Formula & Symmetry & lab value & Method & V/N [Å^3/atom] \\
\hline
Zr$_{4}$TiC$_{5}$ & C2/m & - & PBE & 13 \\
Ni$_{4}$GeSi$_{3}$ & Pm & - & PBE & 13 \\
CuAu-ordered InGaP$_{2}$ & - & - & PBEsol & 23 \\
ScAl$_{3}$Ga$_{4}$O$_{12}$ & R3 & - & SevenNet-l3i5 (machine-learned potential) & 10 \\
pentalithium aluminate (Li$_{5}$AlO$_{4}$) & Pmmn & volume = 9.35 Å³/atom (diffraction) & PET-MAD-S 1.6+D3(BJ) (machine-learned potential) & 9 \\
TiFeCl$_{6}$ & R3 & - & LDA & 20 \\
Sn$_{2}$Pt$_{2}$S$_{7}$Se & Cm & - & PET-OMat-S+D3(BJ) (machine-learned potential) & 21 \\
PdPt$_{3}$GeSi$_{3}$ & Pm & - & PET-MAD-S 1.6 (machine-learned potential) & 15 \\
Sr$_{2}$VTaO$_{6}$ & P4/mmm & - & PET-OMat-S (machine-learned potential) & 13 \\
Ca$_{3}$Ag & Pm$\bar{3}$m & - & PW91 & 32 \\
yttrium orthoaluminate (YAlO$_{3}$) & R$\bar{3}$c & YAlO3 (P63/mmc): volume = 12.34 Å³/atom (diffraction) & PBEsol & 10 \\
La$_{2}$Zn$_{6}$Ge$_{3}$ & P$\bar{6}$2m & volume = 19.41 Å³/atom (diffraction) & vdW-DF2 & 22 \\
Ge$_{7}$C & P$\bar{4}$3m & - & PET-OMat-S (machine-learned potential) & 21 \\
hafnium titanate (HfTiO$_{4}$) & P2/c & - & PBE & 11 \\
rock-salt LiBr & Fm-3m & volume = 20.81 Å³/atom (diffraction) & r2SCAN & 21 \\
Ti4Co4SbAs3 & P-43m & - & PBEsol & 15 \\
MgZn$_{3}$Sn$_{2}$O$_{8}$ & R$\bar{3}$m & - & r2SCAN+D3(BJ)-ATM & 11 \\
ScCuTe$_{2}$ & P3m1 & - & PBE & 26 \\
SnSi$_{3}$GeC$_{3}$ & Cm & - & PBEsol & 14 \\
SnGeSeTe & Pm & - & optB88-vdW & 31 \\
ReRu & R$\bar{3}$m & - & PBEsol & 14 \\
HgCd2S2Se & P3m1 & - & PBE & 28 \\
MnFeTa$_{2}$O$_{8}$ & Cm & - & PBE & 13 \\
Zr$_{3}$GeO$_{8}$ & I$\bar{4}$2m & volume = 10.91 Å³/atom (diffraction) & revPBE & 11 \\